DFT results

[DFT (PBEsol)] V5Ge3 (space group No. 140), compare: elements: volume calculated with the PBEsol functional = 13.38 Å^3/atom, formation energy calculated with the PBEsol functional = -0.436 eV per atom, largest magnetic moment on any atom in GGA-PBEsol = 0.00 μ_B [observed: formation enthalpy = -331.8 kJ/mol (tetragonal, 298 K); V5Ge3 (P63/mcm): volume = 14.23 Å³/atom (diffraction)]
[r2SCAN+DMFT at 600 K with no U on the anions] Sc2IrO6 (space group P42/mnm), double counting: following, bands: r2scan, kelvin: 600: relative DMFT spectral weight of the magnetic ions at the poorer gap edge (taken as 0 for no gap or a gap set by a wide band) = 0.00 %
[DFT (PBEsol)] V3AsN (space group Cmcm): calculated energy gap = 0.00 eV [observed: band gap = 0 eV (filled Re3B type, a metal, no gap)]
[r2SCAN+rVV10] Ca4As2S (space group No. 122): magnetic moment per atom = 0.00 μ_B/atom
[r2SCAN meta-GGA] CaTeO3 (space group No. 4): G = 20 GPa, modulus of elasticity = 49 GPa
[r2SCAN meta-GGA] HgP (space group No. 166): magnetic moment per atom = 0.00 μ_B/atom
[r2SCAN meta-GGA] IrCo8 (space group No. 139): maximum local moment m_max = 2.01 μ_B, volume magnetization μ_0M = 1.83 T, magnitude of the spin polarization at the Fermi level = 58 %, energy change from FM to the most stable non-FM ordering = 215 meV per magnetic atom
[r2SCAN meta-GGA] CoNa6Br8 (space group No. 225): magnetic moment per atom = 0.00 μ_B/atom
[r2SCAN+U] CaFe2Si4O12 (space group C2): maximum local moment m_max = 4.06 μ_B, volume magnetization μ_0M = 0.00 T, energy change from FM to the most stable non-FM ordering = -8 meV per magnetic atom
[r2SCAN meta-GGA] GePN3 (space group No. 4): magnetic moment per atom = 0.00 μ_B/atom
[r2SCAN+U+rVV10] V6O11 (space group No. 2): magnetic moment per atom = 0.47 μ_B/atom
[r2SCAN meta-GGA] Ta3Ti2B6 (space group No. 65): D_calc = 10.27 g/cm³, formation energy with respect to competing phases = 26 meV per atom, E_coh = 7.34 eV per atom, DOS at the Fermi level = 0.18 per eV per atom
[AFQMC on cohesion (against r2SCAN)] TlRbO2 (space group No. 166): ΔE_coh (AFQMC − DFT) = 0.09 eV per atom
[PBEsol+DMFT at 600 K with a fixed double counting, paramagnetic] VSnO4 (space group No. 65), double counting: fixed, bands: pbesol, kelvin: 600: paramagnetic DMFT band gap = 0.41 eV, maximum persistent local moment μ_loc (one Cartesian component, paramagnetic DMFT) = 1.02 μ_B, largest equal-time local moment ⟨m_z²⟩^(1/2) from dynamical mean-field theory (DMFT) = 1.59 μ_B
[HSE06 hybrid DFT] As2TeSe2 (space group C2/m): calculated E_g (direct) = 1.28 eV
[r2SCAN meta-GGA] ScMn6Sn6 (space group P6/mmm) (remark: the magnetic order is undecided): magnetic moment per atom = 0.00 μ_B/atom
[r2SCAN meta-GGA] Co2Y13 (space group No. 2): D_calc = 4.61 g/cm³, formation energy with respect to competing phases = 58 meV per atom, E_coh = 4.17 eV per atom, DOS at the Fermi level = 1.04 per eV per atom
[r2SCAN meta-GGA] Co3Si(20-21) slab (space group No. 194): γ_surf = 2.02 J m⁻²
[r2SCAN+rVV10] Pd2SeI2(211) slab (space group No. 141) (remark: may be polar): γ_surf = 0.46 J m⁻²
[r2SCAN meta-GGA] RuZnLaSrO6 (space group No. 7): enthalpy of formation = -2.39 eV per atom
[r2SCAN meta-GGA] Os3Mn5 (space group No. 65): G = 108 GPa, modulus of elasticity = 271 GPa
[r2SCAN+U fit to orders, Monte Carlo] NiO (space group No. 225), transition: Néel: T_N from exchange constants fitted to spin-configuration energies = 328 K [observed: Néel temperature = 250 °C (approximate)]
[r2SCAN+rVV10] Ag2InAlTe4 (space group I-4): cell volume per atom = 31.9 Å^3/atom
[HSE06 hybrid DFT] Li2ScHP2O8 (space group No. 4): calculated energy gap = 6.96 eV
[r2SCAN+rVV10] Sc2GeSe (space group No. 166): magnetic moment per atom = 0.00 μ_B/atom
[the RPA on a reaction (on r2SCAN's orbitals, with some energies from r2SCAN)] BiCsO2 (space group No. 15) (remark: with the correction of another form of a product): RPA-calculated mean Li half-cell voltage on discharge to 1.5 V = 1.83 V
[G0W0@HSE06] Zn2HgSe3 (space group No. 9): lowest direct HSE06+G0W0 bandgap = 1.77 eV, excess of the smallest direct quasiparticle bandgap over the fundamental one in one-shot GW from HSE06 = 0.00 eV
[PBEsol+DMFT at 600 K with a fixed double counting] MgPd8Sn2 (space group Immm): relative DMFT spectral weight of the magnetic ions at the poorer gap edge (taken as 0 for no gap or a gap set by a wide band) = 0.00 %
[r2SCAN+rVV10] Ca2NI (space group No. 166): D_calc = 4.09 g/cm³, formation energy with respect to competing phases = -87 meV per atom, E_coh = 4.09 eV per atom
[r2SCAN+rVV10] white P (space group No. 2): magnetic moment per atom = 0.00 μ_B/atom
[r2SCAN meta-GGA] Rb2LiAlH6 (space group P-3m1), (21-30) surface: γ_surf = 0.33 J m⁻²
[HSE06 hybrid DFT] MoLaN3 (space group No. 161): calculated energy gap = 2.06 eV